{"compound": "WAl4", "space_group": "Cm", "method": "AM05", "formation energy per atom [eV/atom]": -0.12}
{"compound": "Bi2ZnB2O7", "space_group": "Pba2", "method": "DFT-LDA", "calculated band-gap energy [eV]": 2.39, "experiment": "Bi2ZnB2O7 (phase not stated): band gap 3.03 eV"}
{"compound": "ThCr2Si2-type LaPd2As2", "method": "BEEF-vdW", "a [Å]": 4.375, "c-axis length [Å]": 10.569}
{"compound": "Co3Al2Si3O12 garnet", "method": "optB88-vdW", "elastic tensor component C33 [GPa]": 296, "elastic tensor component C44 [GPa]": 85.1, "elastic tensor component C66 [GPa]": 85.1}
{"compound": "Ti3GeC2 MAX phase", "method": "r2SCAN-L", "a [Å]": 3.094, "c-axis length [Å]": 17.784, "experiment": "a = 3.087 Å (powder, X-ray diffraction)"}
{"compound": "CuV2S4", "space_group": "Fd-3m", "method": "optB88-vdW", "mean atomic volume [Å^3/atom]": 17.1}
{"compound": "NaCl-type thorium monosulfide", "method": "SCAN", "mean atomic volume [Å^3/atom]": 23.2, "experiment": "volume 22.80 Å³/atom (diffraction)"}
{"compound": "orthorhombic germanium disulfide", "space_group": "Fdd2", "method": "vdW-DF2", "formation energy per atom [eV/atom]": -0.32, "experiment": "GeS2 (P21/c): formation enthalpy -125 kJ/mol, or -0.431 eV per atom (at 298 K, by fluorine bomb calorimetry)"}
{"compound": "orthorhombic bismuth tantalate (BiTaO4)", "space_group": "Pnna", "system": "structure relaxed at the r²SCAN level", "method": "G0W0 from r2SCAN, plus r2SCAN's shift by spin-orbit coupling", "calculated band-gap energy [eV]": 4.37, "experiment": "BiTaO4 (phase not stated): band gap 2.7 eV"}
{"compound": "monoclinic Ba3Ta2Se9", "space_group": "P2_1/c", "method": "revTPSS", "mean atomic volume [Å^3/atom]": 28.5, "experiment": "volume 28.37 Å³/atom (273 K, diffraction)"}
{"compound": "cubic LaRu4P12", "space_group": "Im-3", "method": "LAK", "shear modulus (isotropic average) [GPa]": 106, "Young's modulus (isotropic average) [GPa]": 258, "Poisson's ratio (polycrystalline average)": 0.223, "elastic tensor component C11 [GPa]": 286, "elastic tensor component C12 [GPa]": 90.3, "elastic tensor component C13 [GPa]": 90.3}
{"compound": "monoclinic Na6Si3OS8", "space_group": "P2_1/c", "method": "rVV10", "mean atomic volume [Å^3/atom]": 21.8}
{"compound": "L12 PdCu3", "space_group": "Pm-3m", "method": "SCAN", "mean atomic volume [Å^3/atom]": 12.3, "experiment": "volume 12.56 Å³/atom (diffraction)"}
{"compound": "cubic perovskite strontium germanate", "method": "DFT (PBE)", "mean atomic volume [Å^3/atom]": 11.4, "experiment": "SrGeO3 (C2/c): volume 15.91 Å³/atom (293 K, diffraction)"}
{"compound": "orthorhombic rubidium titanyl arsenate (RbTiO(AsO4))", "space_group": "Pna2_1", "method": "revPBE", "formation energy per atom [eV/atom]": -1.99}
{"compound": "chalcopyrite copper indium telluride", "method": "revTPSS", "compressional wave velocity v_p [km/s]": 3.52, "transverse sound velocity [km/s]": 1.81, "Debye temperature θ_D [K]": 193, "experiment": "longitudinal speed of sound 3.52 km/s (at room temperature, by ultrasonic pulse-echo, on a polycrystal), transverse speed of sound 1.853 km/s (polycrystal, 295 K, ultrasonic pulse-echo), Debye temperature 195 K (chalcopyrite, calorimetric, 0 K value, low-temperature specific heat)"}
{"compound": "halite (sodium chloride)", "method": "revPBE+D3", "long-wavelength transverse optical (TO) phonon frequency [1/cm]": 181, "experiment": "zone-centre TO phonon 164 cm⁻¹ (300 K, reststrahlen frequency)"}
{"compound": "calcite-type gallium borate", "method": "vdW-DF-cx", "calculated band-gap energy [eV]": 4.15}
{"compound": "β-triniobium octabromide", "method": "r2SCAN meta-GGA", "remark": "with PBEsol+U's ε∞", "highest phonon frequency as q → 0 including the nonanalytic term [1/cm]": 303}
{"compound": "cubic sodium iodide (NaI)", "space_group": "Fm-3m", "method": "PET-MAD (a learned potential that was trained on r2SCAN), at its own relaxed structure and not DFT's", "mean atomic volume [Å^3/atom]": 33.1, "experiment": "volume 33.90 Å³/atom (diffraction)"}
{"compound": "AlB2-type tantalum diboride", "space_group": "P6/mmm", "method": "HSE06+D3", "elastic tensor component C33 [GPa]": 532, "elastic tensor component C44 [GPa]": 262, "elastic tensor component C66 [GPa]": 276}
{"compound": "monoclinic rhodium silicide (RhSi)", "space_group": "P2_1/c", "method": "HSE06 hybrid DFT", "a [Å]": 4.572, "cell length b [Å]": 4.542, "c-axis length [Å]": 5.529, "angle β between lattice vectors a and c [degrees]": 115.51, "experiment": "a = 4.588, b = 4.568, c = 5.535 Å (on the paper's own axes)"}
{"compound": "Ni3B", "space_group": "Pnma", "method": "DFT-LDA", "mean atomic volume [Å^3/atom]": 8.8, "experiment": "volume 9.48 Å³/atom (293 K, diffraction)"}
{"compound": "alpha-VIr", "method": "r2SCAN meta-GGA", "a [Å]": 5.745, "cell length b [Å]": 6.733, "c-axis length [Å]": 2.812, "experiment": "a = 5.791, b = 6.756, c = 2.796 Å (diffraction, on the paper's own axes)"}